Calculations on CsBeNbO<sub>4</sub> [P2<sub>1</sub>, No. 4] with DFT-r2SCAN yield an energy of formation of -2.74 eV/atom.

With DFT-HSE06, we obtain for In<sub>4</sub>As<sub>2</sub>Se<sub>3</sub> [P1, No. 1] a theoretical band gap of 1.20 eV.

Calculations on rhombohedral K$_3$Nb$_3$O$_{12}$RbSb [#166] with DFT-r2SCAN yield a volume of 14.9 Å³/atom.

Experimentally, ZrF4 (monoclinic, C2/c) has a refractive index of 1.59 (at 589 nm, single value). Calculations on ZrF<sub>4</sub> (zirconium fluoride) [P2<sub>1</sub>/c, No. 14] with r2SCAN, of the electrons alone, at long wavelengths yield a refractive index of 1.647 and a birefringence of 0.036.

With DFT-r2SCAN, we obtain for CaHgGeO<sub>4</sub> [Cmcm, No. 63] an energy of formation of -1.92 eV/atom.

With DFT-r2SCAN, we obtain for YRh3B2 [P6/mmm] a theoretical band gap of 0.00 eV.

With r2SCAN, from the optical spectrum, we obtain for Sr<sub>2</sub>Pt [Pnma, No. 62] a plasma energy of the free electrons of 2.05 eV.

Calculations on SrMg2MoN4 [I-42m] with r2SCAN with independent particles and HSE06's gap, where absorption reaches 1 per μm (remark: by direct transitions alone, 0.05 eV above the indirect gap) yield a photon energy at which absorption reaches 1 per μm of 3.45 eV.

Calculations on BiSn<sub>2</sub>Te<sub>2</sub> [R3m, No. 160] (compare: mixture) with LDA against the same mixture yield an energy in LDA above the mixture of its competing phases of 123 meV per atom.

Calculations on LaRu<sub>2</sub>SiP [I4mm, No. 107] with phonons alone in r2SCAN, at 300 K yield a mean free path of electrons at 300 K in r2SCAN of 6.8 nm.

Calculations on suolunite (Ca<sub>2</sub>Si<sub>2</sub>O<sub>5</sub>(OH)<sub>2</sub>·H<sub>2</sub>O) [Fdd2, No. 43] with r2SCAN, static, by perturbation theory yield a static d for like polarisations in the best direction of 0.80 pm/V and a powder's static d of 0.49 pm/V.

Calculations on tetragonal thallium pertechnetate with r2SCAN+rVV10 yield a density of 5.90 g/cm³, an energy above competing phases of -125 meV/atom and a cohesive energy of 4.87 eV/atom.

With DFT-r2SCAN, we obtain for Mn8Be3B6 [Cmmm] a bulk modulus of 161 GPa.

With DFT-r2SCAN, we obtain for MgNH (magnesium imide) [P4/nmm, No. 129] a density of 1.92 g/cm³, an energy above competing phases of 27 meV/atom and a cohesive energy of 3.66 eV/atom.

Measurements on HfN (Fm-3m) find a volume of 11.53 Å³/atom (diffraction). Calculations on HfN (hafnium mononitride) [P6<sub>3</sub>/mmc, No. 194] with DFT-r2SCAN yield a volume of 11.6 Å³/atom.

Calculations on ScCu<sub>2</sub>Si<sub>2</sub> [I4/mmm, No. 139] (pair: Cu Si) with PET-MAD, in a cluster expansion on structures that the potential relaxed and DFT didn't (remark: or higher) yield a temperature of full disorder by a learned potential's cluster expansion of 4000 K.

With r2SCAN+rVV10, we obtain for Ba<sub>2</sub>PCl [R-3m, No. 166] a change of the mean refractive index with pressure of 33.94 10⁻³ per GPa, a largest stress-optic coefficient of 21.26 per TPa, a largest acousto-optic figure of merit for longitudinal sound of 84.29 10⁻¹⁵ s³/kg and a largest Brillouin figure n⁷p²/ρv of 1227 10⁻⁹ m² s/kg.

In the lab, Ba2Si3O8 (P21/c) shows a volume of 15.64 Å³/atom (diffraction). Calculations on Ba<sub>2</sub>Si<sub>3</sub>O<sub>8</sub> (dibarium trisilicate) [P2<sub>1</sub>/c, No. 14] with DFT-r2SCAN yield a volume of 15.8 Å³/atom.

With r2SCAN+rVV10, we obtain for CaFeO2 [P-4m2] a mean electron mass of 0.34 m_e.

With DFT-HSE06, we obtain for Cu<sub>2</sub>HgSiS<sub>4</sub> [Pmn2<sub>1</sub>, No. 31] a theoretical band gap of 1.68 eV.

With DFT-PBEsol, we obtain for CaZn<sub>2</sub>Al<sub>2</sub> [I4/mmm, No. 139] an energy of formation of -0.30 eV/atom.

With r2SCAN+rVV10, we obtain for CaLa2GeCl4 [R-3m] an energy of formation of -2.28 eV/atom.

With DFT-r2SCAN, we obtain for Li2BiInS4 [P2/c] an electronic permittivity of 9.19, a lowest optical vibration of 50 cm⁻¹, a highest vibration at Γ, with the longitudinal shift of 328 cm⁻¹, a largest principal refractive index of 3.17 and a mean Born charge of In of 4.91 e.

With DFT-r2SCAN, we obtain for Mg<sub>2</sub>Rh [I4/mmm, No. 139] a volume of 16.9 Å³/atom.